DFT results

Calculations on trigonal Ta4WZrC6 [P3m1, trigonal] with PET-OMAD-S (machine-learned potential) yield an arithmetic mean of the Voigt and Reuss shear moduli of 157.6 GPa, a Hill-averaged Young's modulus of 402.2 GPa, a stiffness matrix element C11 of 499.6 GPa, a stiffness matrix element C12 of 177.3 GPa, a stiffness matrix element C13 of 223.8 GPa and a stiffness matrix element C33 of 444.6 GPa.
Experimentally, PbTiO3 (Pm-3m) has a C11 of 234 GPa (cubic paraelectric, 783 K) and a C44 of 62 GPa (cubic paraelectric, 783 K). Experimentally, PbTiO3 (P4mm) has a Young's modulus of 81 GPa (298 K). With PBE, we obtain for cubic PbTiO3 [Pm-3m, cubic] an arithmetic mean of the Voigt and Reuss shear moduli of 90.80 GPa, a Hill-averaged Young's modulus of 231.9 GPa, a stiffness matrix element C11 of 284.4 GPa, a stiffness matrix element C12 of 118.0 GPa and a stiffness matrix element C44 of 96.25 GPa.
Measurements on RuAl (Pm-3m) find a shear modulus of 106 GPa (polycrystal, experimental column of Table 8), a Young's modulus of 271 GPa (polycrystal, experimental column of Table 8) and a Poisson's ratio of 0.28 (polycrystal, experimental column of Table 8). With PET-OMat-S (machine-learned potential), we obtain for B2 RuAl an arithmetic mean of the Voigt and Reuss shear moduli of 95.86 GPa, a Hill-averaged Young's modulus of 247.1 GPa, a stiffness matrix element C11 of 282.3 GPa, a stiffness matrix element C12 of 151.2 GPa, a stiffness matrix element C44 of 123.6 GPa and a Poisson's ratio from the Hill-averaged bulk and shear moduli of 0.289.
With MACE-MPA-0 (machine-learned potential), we obtain for orthorhombic Eu2MgO3 [Immm, orthorhombic] an arithmetic mean of the Voigt and Reuss shear moduli of 55.72 GPa and a Hill-averaged Young's modulus of 141.0 GPa.
With PET-OMat-S (machine-learned potential), we obtain for rhombohedral NiPtAl5 [R3m, rhombohedral] an arithmetic mean of the Voigt and Reuss shear moduli of 32.70 GPa, a Hill-averaged Young's modulus of 89.09 GPa, a stiffness matrix element C11 of 140.5 GPa, a stiffness matrix element C12 of 80.22 GPa, a stiffness matrix element C13 of 87.58 GPa and a stiffness matrix element C33 of 190.5 GPa.
With WC, we obtain for cubic HfZn [Pm-3m, cubic] an arithmetic mean of the Voigt and Reuss shear moduli of 52.07 GPa, a Hill-averaged Young's modulus of 137.6 GPa, a stiffness matrix element C11 of 161.0 GPa, a stiffness matrix element C12 of 112.2 GPa, a stiffness matrix element C44 of 86.01 GPa and a Poisson's ratio from the Hill-averaged bulk and shear moduli of 0.321.
With MACE-MPA-0 (machine-learned potential), we obtain for orthorhombic TaNbP2 [Imm2, orthorhombic] an arithmetic mean of the Voigt and Reuss shear moduli of 122.3 GPa and a Hill-averaged Young's modulus of 306.5 GPa.
With MACE-MPA-0+D3(BJ) (machine-learned potential), we obtain for monoclinic Hf2ZrSnS8 [P2/m, monoclinic] an arithmetic mean of the Voigt and Reuss shear moduli of 24.85 GPa, a Hill-averaged Young's modulus of 63.03 GPa and a Poisson's ratio from the Hill-averaged bulk and shear moduli of 0.268.
With SevenNet-0 (machine-learned potential), we obtain for orthorhombic Li2TaNbO6 [Amm2, orthorhombic] an arithmetic mean of the Voigt and Reuss shear moduli of 19.41 GPa, a Hill-averaged Young's modulus of 52.87 GPa, a Poisson's ratio from the Hill-averaged bulk and shear moduli of 0.362, a polycrystalline longitudinal sound velocity of 4.542 km s⁻¹, a transverse sound velocity vt of the polycrystalline aggregate of 2.114 km s⁻¹ and an elastic Debye temperature θD of 289.5 K.
Calculations on monoclinic Fe7Ni [C2/m, monoclinic] with EAM (force field) yield an arithmetic mean of the Voigt and Reuss shear moduli of 77.35 GPa and a Hill-averaged Young's modulus of 203.9 GPa.
Calculations on MgAg2SiTe4 [Aem2] with SevenNet-0 (machine-learned potential) yield an arithmetic mean of the Voigt and Reuss shear moduli of 7.84 GPa, a Hill-averaged Young's modulus of 21.87 GPa, a maximum zone-centre vibrational frequency of the computational cell of 337.8 cm⁻¹ and a total-energy difference E − E(ordered I-4) of 55.22 meV/atom.
With PET-OMat-S (machine-learned potential), we obtain for monoclinic YSc2N3 [C2/c, monoclinic] an arithmetic mean of the Voigt and Reuss shear moduli of 133.3 GPa, a Hill-averaged Young's modulus of 318.4 GPa, a maximum zone-centre vibrational frequency of the computational cell of 609.1 cm⁻¹ and a total-energy difference E − E(ordered Immm) of -0.360 meV/atom.
With MACE-MPA-0 (machine-learned potential), we obtain for Pb3Ge2Sn [P3m1] (remark: doubtful: it relaxed to a cell whose proportions differ from the given one's by over 8%) an arithmetic mean of the Voigt and Reuss shear moduli of 2.07 GPa, a Hill-averaged Young's modulus of 6.07 GPa, a stiffness matrix element C11 of 35.21 GPa, a stiffness matrix element C12 of 24.63 GPa, a stiffness matrix element C13 of 28.63 GPa and a stiffness matrix element C33 of 30.82 GPa.
As measured, SiC (P63mc) has a Young's modulus of 437 GPa (mixed 4H and 6H, ceramic, 1 wt% C added, 0.38 wt% O in powder, mainly 4H). As measured, SiC (phase not stated) has a shear modulus of 169 GPa (296 K, listed among synthetic fibers). With PBE, we obtain for 4H-SiC (P63mc before relaxation) an arithmetic mean of the Voigt and Reuss shear moduli of 185.3 GPa, a Hill-averaged Young's modulus of 431.1 GPa and a relative total energy (Imm2 phase taken as zero) of -365.9 meV/atom.
Calculations on hexagonal InAlO3 [P63/mmc, hexagonal] with PBE yield an arithmetic mean of the Voigt and Reuss shear moduli of 88.35 GPa, a Hill-averaged Young's modulus of 228.2 GPa, a stiffness matrix element C11 of 281.0 GPa, a stiffness matrix element C12 of 136.3 GPa and a stiffness matrix element C13 of 127.9 GPa.
With PBEsol, we obtain for ilmenite-type ZnSiO3 an arithmetic mean of the Voigt and Reuss shear moduli of 67.69 GPa, a Hill-averaged Young's modulus of 182.9 GPa, a stiffness matrix element C11 of 430.7 GPa, a stiffness matrix element C12 of 163.1 GPa and a stiffness matrix element C13 of 96.95 GPa.
In experiments on Mg2Pb (Fm-3m), the shear modulus is 28.3 GPa, the Young's modulus is 68.2 GPa, the C11 is 71.7 GPa, the C12 is 22.1 GPa, the C44 is 30.9 GPa and the Poisson's ratio is 0.21. With r²SCAN, we obtain for Mg2Pb [Fm-3m] an arithmetic mean of the Voigt and Reuss shear moduli of 29.99 GPa, a Hill-averaged Young's modulus of 72.25 GPa, a stiffness matrix element C11 of 75.24 GPa, a stiffness matrix element C12 of 23.51 GPa, a stiffness matrix element C44 of 33.10 GPa and a Poisson's ratio from the Hill-averaged bulk and shear moduli of 0.204.
Experiment gives NbP (I41md) a C11 of 350 GPa (tetragonal non-centrosymmetric, single crystal, 77 K, ultrasound pulse-echo) and a C33 of 270 GPa (tetragonal non-centrosymmetric, single crystal, 77 K, ultrasound pulse-echo). Calculations on NbP [I41md] with MACE-MPA-0+D3(BJ) (machine-learned potential) yield an arithmetic mean of the Voigt and Reuss shear moduli of 122.2 GPa, a Hill-averaged Young's modulus of 316.6 GPa, a stiffness matrix element C11 of 443.2 GPa, a stiffness matrix element C12 of 199.5 GPa, a stiffness matrix element C13 of 178.4 GPa and a stiffness matrix element C33 of 350.9 GPa.
Calculations on monoclinic RuCo [Pm, monoclinic] with SevenNet-l3i5 (machine-learned potential) yield an arithmetic mean of the Voigt and Reuss shear moduli of 76.90 GPa and a Hill-averaged Young's modulus of 206.7 GPa.
With PET-MAD-S 1.6 (machine-learned potential), we obtain for rhombohedral Cs2FCl [R-3m, rhombohedral] an arithmetic mean of the Voigt and Reuss shear moduli of 8.85 GPa, a Hill-averaged Young's modulus of 22.90 GPa, a stiffness matrix element C11 of 27.76 GPa, a stiffness matrix element C12 of 11.72 GPa, a stiffness matrix element C13 of 14.87 GPa and a stiffness matrix element C33 of 28.60 GPa.
With MACE-MPA-0 (machine-learned potential), we obtain for AlIn2N3 [P-3m1] an arithmetic mean of the Voigt and Reuss shear moduli of 101.8 GPa, a Hill-averaged Young's modulus of 260.5 GPa, a stiffness matrix element C11 of 332.6 GPa, a stiffness matrix element C12 of 150.0 GPa, a stiffness matrix element C13 of 102.6 GPa and a stiffness matrix element C33 of 393.0 GPa.
With PET-OMat-S (machine-learned potential), we obtain for B2 AuMg [Pm-3m] an arithmetic mean of the Voigt and Reuss shear moduli of 32.49 GPa, a Hill-averaged Young's modulus of 85.94 GPa, a stiffness matrix element C11 of 104.8 GPa, a stiffness matrix element C12 of 68.62 GPa, a stiffness matrix element C44 of 48.05 GPa and a Poisson's ratio from the Hill-averaged bulk and shear moduli of 0.323.
Calculations on Ir6PbGe [P-6m2] with SevenNet-l3i5 (machine-learned potential) yield an arithmetic mean of the Voigt and Reuss shear moduli of 17.39 GPa, a Hill-averaged Young's modulus of 50.54 GPa, a stiffness matrix element C11 of 201.9 GPa, a stiffness matrix element C12 of 130.1 GPa, a stiffness matrix element C13 of 183.6 GPa and a stiffness matrix element C33 of 354.9 GPa.
With PET-OMat-S (machine-learned potential), we obtain for rhombohedral Pd4SiGe3 [R3, rhombohedral] an arithmetic mean of the Voigt and Reuss shear moduli of 15.97 GPa, a Hill-averaged Young's modulus of 45.86 GPa, a stiffness matrix element C11 of 137.4 GPa, a stiffness matrix element C12 of 113.5 GPa, a stiffness matrix element C13 of 100.9 GPa and a stiffness matrix element C33 of 179.1 GPa.
With PET-OMat-S (machine-learned potential), we obtain for trigonal InGaAlN3 [P3m1, trigonal] an arithmetic mean of the Voigt and Reuss shear moduli of 86.41 GPa, a Hill-averaged Young's modulus of 218.1 GPa, a stiffness matrix element C11 of 280.2 GPa, a stiffness matrix element C12 of 87.34 GPa, a stiffness matrix element C13 of 74.09 GPa and a stiffness matrix element C33 of 347.2 GPa.
With MACE-MPA-0 (machine-learned potential), we obtain for tetragonal Cs3PtO2 [P42/mnm, tetragonal] an arithmetic mean of the Voigt and Reuss shear moduli of 7.75 GPa, a Hill-averaged Young's modulus of 21.13 GPa, a stiffness matrix element C11 of 51.26 GPa, a stiffness matrix element C12 of 31.28 GPa, a stiffness matrix element C13 of 16.81 GPa and a stiffness matrix element C33 of 24.94 GPa.
Calculations on trigonal Sn2GeSi [P3m1, trigonal] with SevenNet-0 (machine-learned potential) yield an arithmetic mean of the Voigt and Reuss shear moduli of 15.15 GPa, a Hill-averaged Young's modulus of 41.07 GPa, a stiffness matrix element C11 of 64.67 GPa, a stiffness matrix element C12 of 34.04 GPa, a stiffness matrix element C13 of 37.62 GPa and a stiffness matrix element C33 of 81.98 GPa.
Calculations on trigonal VWCrN3 [P3m1, trigonal] with MACE-MPA-0 (machine-learned potential) yield an arithmetic mean of the Voigt and Reuss shear moduli of 127.0 GPa, a Hill-averaged Young's modulus of 332.6 GPa, a stiffness matrix element C11 of 494.6 GPa, a stiffness matrix element C12 of 222.8 GPa, a stiffness matrix element C13 of 178.7 GPa and a stiffness matrix element C33 of 468.4 GPa.
In the lab, NiSi (Pnma) shows a Young's modulus of 132 GPa (average in polycrystalline thin film). Calculations on B20 NiSi [P213, cubic] with MACE-MPA-0 (machine-learned potential) yield an arithmetic mean of the Voigt and Reuss shear moduli of 65.35 GPa, a Hill-averaged Young's modulus of 175.7 GPa, a stiffness matrix element C11 of 271.4 GPa, a stiffness matrix element C12 of 146.9 GPa and a stiffness matrix element C44 of 67.48 GPa.
Calculations on MgZn4CuO6 [P3m1] with MACE-MPA-0 (machine-learned potential) yield an arithmetic mean of the Voigt and Reuss shear moduli of 34.31 GPa, a Hill-averaged Young's modulus of 94.47 GPa, a stiffness matrix element C11 of 184.7 GPa, a stiffness matrix element C12 of 114.0 GPa, a stiffness matrix element C13 of 95.24 GPa and a stiffness matrix element C33 of 172.6 GPa.
Calculations on trigonal InAl2BAs4 [P3m1, trigonal] with PET-MAD-S 1.6 (machine-learned potential) yield an arithmetic mean of the Voigt and Reuss shear moduli of 39.51 GPa, a Hill-averaged Young's modulus of 100.5 GPa, a stiffness matrix element C11 of 121.2 GPa, a stiffness matrix element C12 of 47.59 GPa, a stiffness matrix element C13 of 37.79 GPa and a stiffness matrix element C33 of 177.6 GPa.
Calculations on Mg3SSe2 [P-3m1] with PET-MAD-S 1.6 (machine-learned potential) yield an arithmetic mean of the Voigt and Reuss shear moduli of 48.18 GPa, a Hill-averaged Young's modulus of 117.5 GPa, a stiffness matrix element C11 of 134.8 GPa, a stiffness matrix element C12 of 37.63 GPa, a stiffness matrix element C13 of 36.79 GPa and a stiffness matrix element C33 of 135.8 GPa.